crystal; symmetry; theory; remark; result; observed
NaBiF4; P4/mmm, tetragonal; DFT (PBE); without LO-TO splitting; top zone-centre optical mode 360 1/cm; -
HoGa2; P6/mmm, hexagonal; r2SCAN meta-GGA; 4f moments left out; net spin moment 0.00 μ_B/atom; -
Ge6SiAs4; Cm, monoclinic; r2SCAN+rVV10; -; mean atomic volume 22.8 Å³ per atom; -
K2NiP2; Cmcm, orthorhombic; r2SCAN+rVV10; -; computed direct band gap 0.75 eV; -
CaAgSn; P63mc; r2SCAN meta-GGA; -; net spin moment 0.00 μ_B/atom; -
YBiCu2S4; P3m1, trigonal; DFT (PBEsol); -; mean atomic volume 20.2 Å³ per atom; -
NaGeI3; R3c; r2SCAN+rVV10; -; mean atomic volume 36.3 Å³ per atom; -
NaN3; I4/mcm, tetragonal; DFT (PBEsol); -; static εr 7.8; NaN3 (R-3m): static permittivity = 6.4
WO3; P31m; r2SCAN meta-GGA; -; enthalpy of formation -2.30 eV/atom; WO3 (P21/c): formation enthalpy = -842.9 kJ/mol
BiOI; I4/mmm, tetragonal; r2SCAN+rVV10; -; "ρ 7.17 g cm⁻³; cohesive energy Ec 3.36 eV/atom"; BiOI (tetragonal, P4/nmm): density = 7.92 g/cm³ (298 K)
LiPF6; R-3, rhombohedral; PBEsol, harmonic; -; "lowest Γ-point optical phonon frequency (PBEsol, negative if imaginary) 73 1/cm; PBEsol maximum zone-center phonon frequency without the nonanalytic term 794 1/cm; lowest phonon frequency at cell-doubling q-points (PBEsol, negative if imaginary) 69 1/cm; most negative phonon frequency (PBEsol, 0 if no imaginary modes) 0 1/cm; maximum lattice vibrational frequency at the PBEsol level 911 1/cm; average phonon frequency (PBEsol) 391 1/cm"; -
Rb3VO4; I-42m, tetragonal; r2SCAN, averaged at 300 K; -; direction-averaged hole mass 4.24 m_0; -